Simulation summary

At the GFN1-xTB (tight binding) level, hexagonal boron nitride shows an atomic volume of 9.3 Å³ per atom. Experiment gives it a volume of 9.04 Å³/atom (diffraction).
At the vdW-DF3-opt1 level, the yttrium scandium phosphide YScP2 [P4/mmm] shows an atomic volume of 20.3 Å³ per atom.